First-principles data

zinc-blende aluminum arsenide (+1% uniaxial strain along [111], other dimensions held) was studied in HSE06@PBE, where its calculated smallest direct gap equals 2.686 eV. When unstrained AlAs (F-43m) is measured, the smallest direct gap is 3.0 eV (300 K). Within DFT-r2SCAN, Be [P63/mmc] is found to have a V/N of 7.9 Å³ per atom. Experiment gives it a volume of 8.11 Å³/atom (diffraction). ZrNb2C3 (zirconium niobium carbide) [P-3m1] was studied in DFT-PBEsol, where its mass per unit volume equals 7.514 g/cm³, its average nearest-neighbor distance equals 2.248 Å, its cell length a equals 3.196 Å, its lattice parameter c equals 7.821 Å and its average nearest-neighbor distance at the 6-coordinate Zr site equals 2.303 Å. Heusler ScCu2In [Fm-3m] was studied in DFT-PBEsol, where its mass per unit volume equals 7.542 g/cm³, its average nearest-neighbor distance equals 2.737 Å, its cell length a equals 6.322 Å and its average nearest-neighbor distance at the 8-coordinate Sc site equals 2.737 Å. Measurements on it find a = 6.362 Å (MnCu2Al type). Within DFT-r2SCAN, beta1-trinickel silicide (at 1.5 GPa) (remark: doubtful) is found to have an electron-phonon resistivity at 300 K of 36.4 μΩ-cm. As measured, Ni3Si (Pm-3m) at ambient pressure has a resistivity of 90 μΩ cm (295 K, upper end of the range 80–90 quoted in a review's table). Within DFT (LDA), intermetallic Be5Co [F-43m] (remark: without LO-TO splitting) is found to have an ω_max(Γ) of 1010 cm^-1. ordered Si0.75Ge0.25O2 [Immm] was studied in DFT-PBEsol, where its mass per unit volume equals 4.779 g/cm³, its average nearest-neighbor distance equals 1.779 Å, its cell length a equals 5.465 Å, its b lattice parameter equals 5.995 Å, its lattice parameter c equals 6.043 Å and its average distance between Ge and its 6 nearest neighbours equals 1.867 Å. B2 CoAl [Pm-3m] was studied in EAM (force field), where its V/N equals 10.9 Å³ per atom. Within SevenNet-l3i5 (machine-learned potential), HfTi2CN2 [I4mm] (remark: without LO-TO splitting) is found to have an ω_max(Γ) of 657 cm^-1. Within DFT-PBEsol, intermetallic RhRu [P3m1] (on the lattice of RhCu) is found to have a resistivity–mean free path product in the basal plane of 4.114 10⁻¹⁶ Ω m² and an out-of-plane (c-axis) ρλ product of 7.144 10⁻¹⁶ Ω m². YRu2Si2 (yttrium ruthenium silicide) [I4/mmm] was studied in DFT-r2SCAN, where its DOS near EF (about ±0.2 eV) equals 0.447 states/eV per atom, its orientationally averaged unscreened plasma frequency equals 4.669 eV, its bare in-plane plasma frequency ωp,ab equals 4.202 eV, its c-axis Drude plasma frequency equals 5.486 eV, its ρ0λ averaged over transport directions equals 13.51 10⁻¹⁶ Ω m² and its resistivity–mean free path product in the basal plane equals 16.36 10⁻¹⁶ Ω m². Within r²SCAN+D4, SiC [P3m1] (-1.5% biaxial strain in the (0001) plane) is found to have a calculated energy gap of 0.71 eV. In the lab, unstrained SiC (6H, P63mc) shows a band gap of 2.86 eV (298 K, indirect). α′-Ag3In [Pm-3m] was studied in DFT-PBE (remark: doubtful), where its DOS near EF (about ±0.2 eV) equals 0.315 states/eV per atom. Within DFT-PBEsol, cubic sodium sulfide (at 4 GPa) is found to have a lowest optical phonon frequency at Γ (imaginary shown as negative) of 222.8 cm^-1, an average κL at 300 K of 11.56 W/(m K) and a Tr(κL)/3 at 300 K with zero isotopic mass variance of 11.61 W/(m K). hexagonal lanthanum bromide was studied in RPBE, where its incompressibility equals 22 GPa. Within PBEsol+D3(BJ), Mg2Si [Fm-3m] (-1.5% biaxial strain in the (001) plane) is found to have a V/N of 20.2 Å³ per atom. Experiment gives unstrained Mg2Si (Fm-3m) a volume of 21.22 Å³/atom (diffraction). GaBP2 [P3m1] (+3% biaxial strain in the (0001) plane, other dimensions held) was studied in GW (G0W0@PBE), where its calculated smallest direct gap equals 1.498 eV. Al4SbP3 [P-43m] was studied in DFT-PBEsol, where its V/N equals 22.4 Å³ per atom. Within DFT-PBEsol, TaP (tantalum phosphide) [P-6m2] (remark: doubtful) is found to have a phonon-limited basal-plane resistivity at 300 K of 25.27 μΩ-cm, a phonon contribution to the c-axis resistivity at 300 K of 11.65 μΩ-cm, an e-ph coupling constant of 0.072 and a conduction-electron mean free path at 300 K of 29.32 nm. Experimentally, TaP (I41md) has a resistivity of 77.98 μΩ cm (single crystal, in the basal plane, 300 K, dc transport in a PPMS). B2 cesium chloride (at 1.5 GPa) was studied in PET-OMAD-S (machine-learned potential) (remark: without LO-TO splitting), where its ω_max(Γ) equals 112 cm^-1. In experiments on CsCl (Pm-3m), the highest zone-centre phonon is 101 cm⁻¹ (film, far-infrared transmission). rock-salt calcium oxide was studied in rigid-ion Morse (force field), where its V/N equals 13.6 Å³ per atom. When it is measured, the volume is 13.97 Å³/atom (293 K, diffraction). Within DFT-r2SCAN, Ru2GeSi [P4/mmm] is found to have a V/N of 13.0 Å³ per atom. rock-salt LaS [Fm-3m] was studied in DFT-PBEsol, where its Poisson's ratio (Voigt–Reuss–Hill average) equals 0.289, its polycrystalline longitudinal sound velocity equals 5.077 km s⁻¹, its polycrystalline transverse sound velocity equals 2.764 km s⁻¹ and its Debye temperature from elastic constants equals 316.4 K. In experiments on LaS (Fm-3m), the Debye temperature is 276 K (calorimetric, low-temperature specific heat). TiHfCN [P4/mmm] was studied in DFT-PBEsol, where its incompressibility equals 272 GPa. Within DFT-r2SCAN, BiScInN3 (bismuth scandium indium nitride) [I4mm] (remark: doubtful) is found to have a cell length a of 3.348 Å, a lattice parameter c of 15.05 Å and an average nearest-neighbor distance at the 6-coordinate Bi site of 2.462 Å. TiSi3C4 [P-4m2] (-1% biaxial strain in the (001) plane) was studied in DFT-PBEsol, where its out-of-plane strain normal to (001) equals 0.799 %. Lu2VAsO8 [I-4m2] was studied in DFT-PBEsol, where its incompressibility equals 146 GPa. Ti2CGe MAX phase [P63/mmc] (at 6 GPa) was studied in vdW-DF-cx (remark: doubtful), where its DOS near EF (about ±0.2 eV) equals 0.373 states/eV per atom. Within AM05, YCu [Pm-3m] (remark: without LO-TO splitting) is found to have an ω_max(Γ) of 163 cm^-1. Within revTPSS, ordered Ti0.5Hf0.5C [P4/mmm] is found to have a V/N of 11.3 Å³ per atom. Within PET-OMat-S (machine-learned potential), Li [Im-3m] (-2.25% biaxial strain in the (111) plane, other dimensions held) is found to have an E_strain of 2.136 meV per atom and an avg. in-plane stress (+ = tension) of -0.781 GPa. L12 In3Y was studied in DFT-PBE, where its lowest optical phonon frequency at Γ (imaginary shown as negative) equals 90.15 cm^-1.